| crystal | symmetry | case | theory | remark | result | experiment |
|---|---|---|---|---|---|---|
| CoB2 | #59 | - | GGA-PBEsol | - | density of electronic states g(E) within roughly 0.2 eV on either side of the Fermi level 0.658 states/eV per atom | - |
| Ba3ZrTi2O9 | Pmm2 | +1% biaxial strain in the (010) plane | GGA-PBEsol | - | strain-induced change in total energy 1.915 meV per atom; average in-plane stress (tensile positive) 2.532 GPa | - |
| CoIn2 | Fddd | at 10 GPa | GGA-PBEsol | - | average volume per atom 16.3 Å^3/atom | CoIn2 (Fddd) at ambient pressure: volume = 18.46 Å³/atom (diffraction) |
| RbScSSe | #160 | - | GGA-PBEsol | - | Debye temperature derived from elastic moduli 305.6 K | - |
| Cs2NiRhS4 | #13 | -3% [010] uniaxial strain, lateral dimensions fixed | r²SCAN | - | average nearest-neighbor distance ⟨dNN⟩ 2.618 angstrom; shortest bond length from Cs to its first coordination sphere 3.322 angstrom; maximum first-shell bond length around cesium 3.683 angstrom | - |
| Mo2Cr3Fe | #166 | cell parameters taken from Nb2Cr3Fe | r²SCAN | - | density of electronic states g(E) within roughly 0.2 eV on either side of the Fermi level 0.979 states/eV per atom; electron spin polarization in an energy window around EF -33.38 %; maximum local spin moment 2.658 μB | - |
| La2Co17 | #166 | - | r²SCAN | - | net magnetic moment μ 1.43 μ_B/atom | - |
| RbVBr6 | #216 | under uniaxial strain of +1.5% in the [001] direction | HSE | - | density ρ 3.430 g/cc; average nearest-neighbor distance ⟨dNN⟩ 2.583 angstrom; shortest bond length from V to its first coordination sphere 2.417 angstrom; maximum first-shell bond length around vanadium 2.423 angstrom | - |
| CrMoO6 | #123 | - | GGA-PBEsol | - | average volume per atom 12.6 Å^3/atom | - |
| Ca3PbH2 | Cmcm | - | LDA | doubtful: the gap is so narrow that the bands may be crossed or inverted | computed band gap Eg 0.03 eV | - |
| GaAl4BP6 | #8 | +3% [010] uniaxial strain, lateral dimensions fixed | GGA-PBEsol | - | electron effective mass 0.38 m_e | - |
| C18H14O2Se2 | #2 | biaxially strained by +0.75% in the (010) plane | HSE06+D3(BJ) | doubtful | hole eff. mass (directional harmonic avg.) 1.534 m_e | - |